MACE-MPA-0 (machine-learned potential) predicts that TiMo in P4/mmm has a mean atomic volume of 16.0 Å³ per atom.
PBE gives WPtS2Se2 in Imm2, orthorhombic a mean atomic volume of 22.2 Å³ per atom.
PBE+D3 gives In3PAs2 in P63mc, hexagonal a mean atomic volume of 28.2 Å³ per atom.
MEAM (force field) predicts that Fe2Ni in P-3m1, trigonal has a mean atomic volume of 11.6 Å³ per atom.
PBE+D3 gives CuAu-ordered InGaSb2 in P-4m2 a mean atomic volume of 32.2 Å³ per atom.
SevenNet-0 (machine-learned potential) predicts that Ta2O5 in Pmm2, orthorhombic (+1% biaxial strain parallel to (001)) (remark: doubtful) has a mean atomic volume of 12.9 Å³ per atom. Experimentally, unstrained Ta2O5 (Pmmm) has a volume of 12.73 Å³/atom (diffraction).
PBE predicts that Ti2CoCu in P4/mmm, tetragonal (+1% biaxial strain parallel to (100)) has a mean atomic volume of 14.0 Å³ per atom.
MACE-MPA-0 (machine-learned potential) gives InBC in P-6m2 (remark: doubtful: it relaxed to a cell whose proportions differ from the given one's by over 8%) a mean atomic volume of 14.5 Å³ per atom.
rev-vdW-DF2 predicts that NbPC in R-3m, rhombohedral has a mean atomic volume of 13.1 Å³ per atom.
PET-OMat-S (machine-learned potential) gives Ga5Sb4As in R3m, rhombohedral a mean atomic volume of 28.8 Å³ per atom.
PBE+D3(BJ) predicts that MgB2Br8 in P-3m1, trigonal (pressure: 8 GPa) has a mean atomic volume of 21.0 Å³ per atom.
PBE predicts that In4PAs2Sb in R3m, rhombohedral (-1.5% biaxial strain parallel to (0001)) has a mean atomic volume of 29.8 Å³ per atom.
PBEsol gives Ba4BiAsSb2O12 in I4/mmm, tetragonal (-1% axial strain in the [001] direction) a mean atomic volume of 14.6 Å³ per atom.
MACE-MPA-0+D3(BJ) (machine-learned potential) predicts that ScIn2YN4 in P3m1, trigonal (+1.5% biaxial strain parallel to (11-20)) has a mean atomic volume of 16.0 Å³ per atom.
PBE predicts that rhombohedral LaAlO3 in R-3c, rhombohedral (+0.8% biaxial strain parallel to (0001)) has a mean atomic volume of 11.3 Å³ per atom. When unstrained LaAlO3 (R-3c) is measured, the volume is 11.05 Å³/atom (diffraction).
PET-OMat-S (machine-learned potential) predicts that ZnO in F-43m, cubic has a mean atomic volume of 12.4 Å³ per atom. Experiment gives ZnO (P63mc) a volume of 11.80 Å³/atom (diffraction).